Calculated properties

Formula; Symmetry; System; Theory; Remark; Result; expt.
Co2PI; #166; -; GGA-PBEsol; -; "density of states within about 0.2 eV of the Fermi level 0.724 states/eV per atom; mean Fermi velocity 2.601 10⁵ m/s"; -
Sc2GaN3; #8; -; GGA-PBE; -; mean electron effective mass 0.72 electron masses; -
GaAl2F9; P4/mmm; -; LAK; -; calculated smallest direct gap 7.581 eV; -
ZrTiV4Si12; #3; -; GGA-PBEsol; -; volume 13.3 Å³ per atom; -
ZrSiC2; #156; -; SevenNet-0 (machine-learned potential); -; formation energy -0.13 eV per atom; -
MoSeTe; -; sheet; HSE06 hybrid DFT; -; electron affinity 3.66 eV; -
In3Ga2Al3P8; Cm; -; GGA-PBEsol; -; volume 22.1 Å³ per atom; -
ordered Hf0.5Zr0.5O2; #7; -; SevenNet-l3i5 (machine-learned potential); -; volume 12.0 Å³ per atom; -
Fe3Co6GeSi2; #164; -; GGA-PBE; -; net magnetic moment 1.38 μB per atom; -
ordered MoSe1.5Te0.5; -; free-standing 2D crystal; rSCAN; -; calculated band gap 1.39 eV; -
In3Sn2; #69; +1.6% isotropic strain within the (001) plane; GGA-PBEsol; -; "density of states within about 0.2 eV of the Fermi level 0.509 states/eV per atom; mean in-plane stress, positive in tension 0.485 GPa"; -
Ti4CoAlN2; #187; uniaxial strain ∥ [0001]: -1.5%; WC; -; "density of states within about 0.2 eV of the Fermi level 0.717 states/eV per atom; energy relative to the unstrained cell 2.491 meV/atom; uniaxial stress, positive in tension -4.360 GPa"; -
ordered InTe0.5Se0.5; #8; -; PBE+D3(BJ); -; volume 32.4 Å³ per atom; -
Lu2ScTl9; P-3m1; -; RPBE; -; formation energy -0.03 eV per atom; -
ordered Ge0.75Si0.25; #115; -; rev-vdW-DF2; doubtful: the gap is so narrow that the bands may be crossed or inverted; calculated smallest direct gap 0.356 eV; -
In2S3; #166; fixed Sb2S3 cell; optB88-vdW; -; calculated smallest direct gap 0.971 eV; unstrained In2S3 (β, I41/amd): smallest direct gap = 2.0 eV (300 K, optical)
Li2Al; #63; -; r2SCAN meta-GGA; -; volume 16.5 Å³ per atom; -
alpha-LiAlO2; #166; +1% isotropic strain within the (11-20) plane; DFT-LDA; -; "lowest optical phonon at the zone centre (negative if imaginary) 243.0 cm⁻¹; mean electronic relative permittivity 3.085; long-wavelength refractive index (mean over directions) 1.756"; unstrained LiAlO2 (phase not stated): refractive index = 1.606 (at 589 nm, along c)
ordered Sc0.75Al0.25N; #123; +2.4% strain along [110], no Poisson relaxation; PET-OMAD-S+D3(BJ) (machine-learned potential); -; "energy relative to the unstrained cell 7.655 meV/atom; uniaxial stress, positive in tension 9.362 GPa"; -
PtPdS4; -; sheet, -1.5% biaxial strain in its plane; PBE0@PBE; -; calculated band gap 2.45 eV; -
Ti2SiGe; Pmmm; -; GGA-PBEsol; -; formation energy -0.56 eV per atom; -
BiSbO4; #65; biaxially strained by +1.6% in the (001) plane, cell otherwise fixed; GGA-PBEsol; -; static dielectric constant 24.6; unstrained BiSbO4 (C2/c): static permittivity = 20.1 (powder, dielectric measurement at 1 MHz)
KRbCo2F6; #225; -; GGA-PBE; -; net magnetic moment 0.00 μB per atom; -
HfTaMoC3; #15; -; revTPSS; -; density of states within about 0.4 eV of the Fermi level 0.393 states/eV per atom; -
WNb; #221; fixed WMo cell; GGA-PBEsol; -; "mean distance to the nearest neighbour 2.720 Å; mean distance from the Nb site to its 8 nearest neighbours 2.720 Å"; -
LiAlTe2; #166; -; DFT-LDA; -; volume 23.0 Å³ per atom; -
ordered Ge0.4Si0.6C; #156; -3% isotropic strain within the (0001) plane; GGA-PBEsol; -; calculated band gap 1.40 eV; -
ScAlO3; #155; +2.4% strain along [0001], no Poisson relaxation; optB88-vdW; doubtful; hole mass (harmonic mean over directions) 1.293 m_e; -
La2NiSi6; #38; fixed La2PtSi6 cell; GGA-PBE; -; density of states within about 0.2 eV of the Fermi level 0.368 states/eV per atom; -
ScTiInC; #187; -; PET-OMat-S (machine-learned potential); -; "shear modulus (Hill average) 65.47 GPa; Young's modulus (Hill average) 160.3 GPa; elastic constant C11 208.8 GPa; elastic constant C12 67.68 GPa; elastic constant C13 33.17 GPa; elastic constant C33 191.5 GPa"; -
HfSiO4; Cmmm; -; GW (G₀W₀@PBE); -; calculated band gap 3.76 eV; HfSiO4 (amorphous): band gap = 6.0 eV
half-Heusler MnPdSb; F-43m; -; GGA-PBE; -; net magnetic moment 1.38 μB per atom; saturation moment per atom = 1.32 μB (C1b)